Calculated properties

According to DFT-PBEsol, aluminium oxide in C2/m has a volume of 9.1 Å³ per atom. Measurements on Al2O3 (R-3c) find a volume of 8.47 Å³/atom (diffraction). According to DFT-PBEsol, AlGaAu2Y in P4/nmm ((001) plane strained biaxially by -0.8%) has a volume of 19.2 Å³ per atom. At the DFT-PBEsol level, Al4BAs4Sb in R3m shows a volume of 22.3 Å³ per atom. At the PET-OMAD-S (machine-learned potential) level, CaSrB4C4 in P4/nbm shows a volume of 11.0 Å³ per atom. At the DFT-PBEsol level, CuNiCo4 in P3m1 shows a volume of 10.5 Å³ per atom. At the DFT-PBEsol level, ZnCuAs in P63mc ((11-20) plane strained biaxially by -4.5%) shows a volume of 16.6 Å³ per atom. At the SevenNet-l3i5 (machine-learned potential) level, Ag2Ni3Co5 in Amm2 shows a volume of 12.4 Å³ per atom. At the MACE-MPA-0+D3(BJ) (machine-learned potential) level, Zn7S3Se4 in Imm2 ((001) plane strained biaxially by -1%) shows a volume of 21.2 Å³ per atom. According to SevenNet-0 (machine-learned potential), B2 W0.5Mo0.5 has a volume of 16.1 Å³ per atom. According to PET-OMat-S (machine-learned potential), Cr2MnGeS6 in R3 (R3 configuration, 75% heteroatomic pairs) has a volume of 17.7 Å³ per atom. According to DFT-HSE06, Pt2YGe2 in P4/nmm (P = 12 GPa) has a volume of 16.9 Å³ per atom. According to DFT-HSE06, TaYNiSrO6 in F-43m has a volume of 12.2 Å³ per atom. According to r2SCAN+rVV10, In2SnSe4 in R-3m (remark: doubtful: two programs disagree under rev-vdW-DF2) has a volume of 26.0 Å³ per atom. According to DFT-PBEsol, MnHf4 in Ibam has a volume of 19.7 Å³ per atom. According to PET-OMat-S (machine-learned potential), PdTiGe in Pnma has a volume of 15.8 Å³ per atom. Experiment gives PdTiGe (P-62m) a volume of 15.52 Å³/atom (293 K, diffraction). According to MACE-MPA-0 (machine-learned potential), SnCd2O3 in P-3m1 has a volume of 14.7 Å³ per atom. According to DFT-r2SCAN, Pb3MgS2SeTe in I4mm (uniaxial [110] strain of -0.8%) has a volume of 28.2 Å³ per atom. At the DFT-r2SCAN level, stannite CZGeSe in I-42m (uniaxial [110] strain of +2%) shows a volume of 21.9 Å³ per atom. In experiments on unstrained Cu2ZnGeSe4 (I-42m), the volume is 21.73 Å³/atom (diffraction). According to DFT-r2SCAN, Nb2CaKO6 in Cmmm has a volume of 12.7 Å³ per atom. At the DFT-r2SCAN level, ordered Mg0.5Zn0.5Se in P3m1 shows a volume of 24.4 Å³ per atom. At the GFN1-xTB (tight binding) level, NiCoSi2 in Pmc21 ((001) plane strained biaxially by +0.5%) shows a volume of 13.0 Å³ per atom. At the DFT-r2SCAN level, Pd6CoFe5 in Immm shows a volume of 13.6 Å³ per atom. At the PET-MAD-S 1.6 (machine-learned potential) level, Hf2CAs in P63/mmc ((0001) plane strained biaxially by +1%) shows a volume of 16.0 Å³ per atom. At the DFT-r2SCAN level, GaHg2CuSe4 in Fmm2 shows a volume of 25.5 Å³ per atom. At the MACE-MPA-0 (machine-learned potential) level, OsRu3Te4Se4 in C2/m (uniaxial [100] strain of +1.5%) shows a volume of 21.5 Å³ per atom. According to DFT-r2SCAN, lithium trisilicate in Pbcm (uniaxial [100] strain of -0.8%) has a volume of 11.9 Å³ per atom. Experiment gives unstrained Li2Si3O7 (Pbcm) a volume of 11.95 Å³/atom (298 K, diffraction). According to MACE-MPA-0+D3(BJ) (machine-learned potential), LiSeO4 in P-1 has a volume of 12.7 Å³ per atom. At the MS-B86bl level, TaIr7 in Fm-3m shows a volume of 14.3 Å³ per atom. According to MACE-MPA-0 (machine-learned potential), GaNb4S8 in F-43m (P = 8 GPa) has a volume of 18.2 Å³ per atom. Experimentally, GaNb4S8 (F-43m) at ambient pressure has a volume of 19.15 Å³/atom (50 K, diffraction). According to PET-MAD-S 1.6 (machine-learned potential), Ba2N6BrCl in Pm has a volume of 20.1 Å³ per atom. At the DFT-PBEsol level, Sn7Ni2La3 in Cmmm (uniaxial [010] strain of -0.8%) shows a volume of 23.9 Å³ per atom. According to DFT-r2SCAN, Ga4Zn5Ag in R-3m has a volume of 16.0 Å³ per atom.